DFT results

GW (G0W0@PBE) gives wurtzite BeO (P6₃mc) (uniaxial strain ε = +1.5% along [0001]) a theoretical smallest direct gap of 10.18 eV. When unstrained BeO (P63mc) is measured, the band gap is 10.5 eV.
HSE06@PBE gives MoSe₄W (P-3m1) a theoretical smallest direct gap of 1.790 eV. In the lab, MoSe4W (alloy, P63/mmc) shows a smallest direct gap of 1.6 eV (80 K, reflectance).
GW (G0W0@PBE) gives moschelite (HgI) (I4/mmm) a theoretical smallest direct gap of 2.727 eV.
r2SCAN meta-GGA predicts that Mo₃O₁₂W (Pm) (uniaxially strained by +2% along [100], zero transverse strain) has a theoretical smallest direct gap of 2.908 eV.
GW (G0W0@PBE) predicts that GeO₄Zr (I-4m2) (+4.5% biaxial strain parallel to (110)) has a theoretical smallest direct gap of 4.585 eV.
vdW-DF-cx predicts that AlGaSe₃ (C2/m) (pressure: 0.5 GPa) has a theoretical smallest direct gap of 0.182 eV.
WC gives TiSiO4 (Cmmm) a theoretical smallest direct gap of 1.027 eV.
r2SCAN+D4 predicts that Ga2SeS (P63mc) (-1% biaxial strain in the (0001) plane) has a theoretical smallest direct gap of 2.043 eV.
revPBE+D3(BJ) gives HgSeTe₂Zn₂ (I-4m2) a theoretical smallest direct gap of 0.293 eV.
MS2 gives LiLuO₂ (I4₁/amd) a theoretical smallest direct gap of 4.175 eV.
GW (G0W0@PBE) gives AlNbO₄ (P-4m2) a theoretical smallest direct gap of 3.451 eV.
HSE06@PBE gives Br₆Cs₂PbSn (P4/mmm) a theoretical smallest direct gap of 1.673 eV.
WC predicts that ClPbSbSn (R3m) (+2% biaxial strain parallel to (0001)) (remark: doubtful: the gap is so narrow that the bands may be crossed or inverted) has a theoretical smallest direct gap of 0.160 eV.
PBE0@PBE predicts that AlInSe₂ (Cm) (uniaxial strain ε = +1% along [100]) has a theoretical smallest direct gap of 2.347 eV.
PBE0 gives 4H-Si (+3% biaxial strain parallel to (11-20)) a theoretical smallest direct gap of 2.458 eV. Experimentally, unstrained Si (Fd-3m) has a smallest direct gap of 3.34 eV (at zone centre).
RPBE predicts that a nanosheet of Bi₂GeS₂Te₂ has a theoretical smallest direct gap of 0.320 eV.
PBE0@PBE gives PbCaZrHfO6 (F-43m) a theoretical smallest direct gap of 5.261 eV.
HSE06 hybrid DFT gives BiSb₃Se₂Te₄ (R3m) a theoretical smallest direct gap of 0.323 eV.
LDA+U gives O₆Sr₂TiZr (P4/mmm) a theoretical smallest direct gap of 2.710 eV.
PBE0 gives InAlO3 (P63/mmc) a theoretical smallest direct gap of 4.817 eV.
HSE06 hybrid DFT predicts that Pb2ZrTiO6 (P21/c) has a theoretical smallest direct gap of 2.476 eV.
LDA (VWN) predicts that BrCsGeI₂ (Pmmm) has a theoretical smallest direct gap of 1.681 eV.
GW (G0W0@PBE) predicts that cubic AlLaO₃ has a theoretical smallest direct gap of 4.973 eV. Experiment gives AlLaO3 (perovskite, R-3c) a band gap of 5.6 eV.
r2SCAN meta-GGA predicts that β-quartz O₂Si (uniaxially strained by +1.5% along [1-100], zero transverse strain) has a theoretical smallest direct gap of 6.446 eV. As measured, unstrained O2Si (P42/mnm) has an optical gap of 8.75 eV (single crystal, 290 K, optical absorption threshold).